Calculated properties

Li₂AuBi (Fm3̄m, cubic) by PBE => average volume per atom 18.6 Å³ per atom [expt.: Li2AuBi (F-43m): volume 18.38 Å³/atom (diffraction)]
PtInSn (P4/mmm, tetragonal) by WC (remark: doubtful: it includes the strain energy of another functional's geometry) => ΔE vs. Pmmn order 6.934 meV/atom